La-Ni-Cd compound LaNi4Cd (space group Pmma)
functional: r²SCAN
density ρ: 8.58 g/cm3
decomposition energy ΔEd (compound minus competing phases): 45 meV atom⁻¹
energy of cohesion: 4.14 eV per atom
density of states at the Fermi level: 0.74 per eV per atom

beryllium zeolitic imidazolate framework with the CH3 group in the 2-position and hydrogen in the 4,5-positions
functional: the DFT code (rVV10)
bulk modulus B: 15.0 GPa
RI: 1.427
static dielectric constant: 2.24

niobium vanadium tin silicide (Nb4VSn2Si) (space group I4/mcm)
functional: r²SCAN
heat of formation: -0.40 eV per atom

indium aluminum oxide (InAl3O6) (space group Pna21)
functional: r²SCAN
calculated VBM–CBM gap: 4.13 eV

Na4CO4 (space group P-1)
functional: r²SCAN
total magnetic moment per atom: 0.00 μB/atom

B2 IrAl(210) surface
functional: GGA-PBE
surface energy per unit area: 2.14 J/m2

LiOH (space group P42)
functional: r²SCAN
ν of the most intense IR absorption: 461 cm⁻¹
integrated intensity of the strongest infrared band: 374 km/mol per formula unit
ΣI_IR/V (all modes): 45.30 km/mol per Å³
IR intensity ratio I_max/ΣI: 34 %
highest Γ-point phonon frequency without LO–TO splitting: 3729 cm⁻¹
measured: LiOH (P4/nmm): highest zone-centre phonon = 3678 cm⁻¹ (powder, infrared absorption)

lithium barium arsenide (Li4Ba3As4) (space group Immm)
functional: r²SCAN+rVV10
cell volume per atom: 24.0 Å^3/atom

CsKMg2F6 (space group P-6m2)
functional: r²SCAN
density ρ: 3.38 g/cm3
decomposition energy ΔEd (compound minus competing phases): 95 meV atom⁻¹
energy of cohesion: 4.46 eV per atom

Heusler YPd2Pb(331) surface
functional: r²SCAN
surface energy per unit area: 1.13 J/m2

H–Si–O–Si(O)–OCH3 dimer under +1% strain
functional: GGA-PBE
destabilisation due to strain and steric congestion: 0.53 eV per dimer
ionization energy EI: 4.09 eV

sodium cadmium sulfide (Na2CdS2) (space group Ibam)
functional: r²SCAN
density ρ: 3.12 g/cm3
decomposition energy ΔEd (compound minus competing phases): 43 meV atom⁻¹
energy of cohesion: 2.90 eV per atom

Pd-Pt-Ga compound PdPt6Ga2 (space group P63/mcm)
functional: GGA-PBEsol
total magnetic moment per atom: 0.00 μB/atom

Si: the Si(001) surface with 1 Ge and 3 O added, and 1 Si removed, structure 1dbbbe
functional: PBEsol
relative energy (starting structure = 0): 0.27 eV

10^20.6 cm⁻³ Nb-doped WSe2 from growth at 1100 °C and anion share 0
functional: r²SCAN
log₁₀ of the hole density in cm⁻³: 20.60
thermal ionisation energy of the acceptor: 0.0823 eV
chemical potential excess over saturation: -0.265 eV

cubic GaN doped with magnesium to a concentration of 10^16.5 cm⁻³ and annealed at 900 °C after growth at 1400 °C, anion share 1 and a hydrogen pressure of 10^−1 bar
functional: HSE (33% exact exchange)
remark: hydrogen from H2 or its compound with the anion, whichever gives it the lower chemical potential
thermal ionisation energy of the acceptor: 0.351 eV

copper iron sulfide (CuFe2S6) (space group P21/c)
functional: HSE
calculated VBM–CBM gap: 0.00 eV

thallium aluminum fluoride (TlAlF6) (space group P42/m)
functional: r²SCAN+rVV10
electron DOS mass: 0.47 m_0
m*e along the lightest axis: 0.44 m_0
electron effective mass in the heaviest direction: 0.51 m_0
vertical energy gap from the conduction band edge to the next band up: 1.86 eV
hole density-of-states effective mass: 6.36 m_0
hole effective mass in the lightest direction: 1.37 m_0

HfSi2 (space group Fddd), (311) surface
functional: r²SCAN
work function Φ: 4.06 eV
measured: HfSi2 (Cmcm): work function = 4.51 eV (298 K)

lanthanum fluoride (LaF3) (space group P63/mmc), (0001) facet
functional: r²SCAN
E_vac − E_VBM: 8.84 eV
measured: LaF3 (P-3c1): ionisation energy = 11.7 eV (film, ultraviolet photoemission threshold)

La2SF4 (space group R-3m)
functional: r²SCAN
density ρ: 5.65 g/cm3
energy of cohesion: 6.11 eV per atom

CaGaGeH (space group P3m1)
functional: r²SCAN+rVV10
total magnetic moment per atom: 0.00 μB/atom

LiHg4Po5 (space group I-4)
functional: r²SCAN+rVV10
heat of formation: -0.11 eV per atom

Na3MoO4Br (space group P4/nmm)
functional: an optimally tuned hybrid with spin-orbit coupling
calculated VBM–CBM gap: 8.13 eV

Cs2TeO3 (space group P321)
functional: r²SCAN
total magnetic moment per atom: 0.00 μB/atom

Sr8PN3I4 (space group R-3m)
functional: r²SCAN
total magnetic moment per atom: 0.00 μB/atom

hafnium vanadium nitride (HfV2N) (space group P4/nmm), (001) facet
functional: r²SCAN+rVV10
surface energy per unit area: 1.88 J/m2

Sc-Zr-Al compound Sc2ZrAl (space group I4/mmm)
functional: GGA-PBE
cell volume per atom: 21.3 Å^3/atom

RbKPtGe (space group P3m1), (21-30) surface
functional: r²SCAN+rVV10
surface energy per unit area: 0.39 J/m2

yttrium palladium boride (Y2Pd6B) (space group Fm-3m), hydrogen interstitial
functional: r²SCAN
binding energy of a single interstitial H atom: -0.48 eV
relaxation volume of one H interstitial: 3.2 Å^3
change in total cell magnetisation on addition of one hydrogen atom: 0.00 Bohr magnetons

K2NiF4-type Cs2CdCl4 (space group I4/mmm)
functional: a fit to the RPA's screening (on r²SCAN's bands)
inverse screening length: 1.23 Å⁻¹

lanthanum iron phosphide (LaFe2P2) (space group I4/mmm)
functional: r²SCAN
site magnetic moment (max.): 2.34 Bohr magnetons
saturation magnetisation μ_0M_s: 0.00 T
Fermi-level spin polarization magnitude: 0.0 %
E(lowest non-FM order) − E(FM): -107 meV per magnetic atom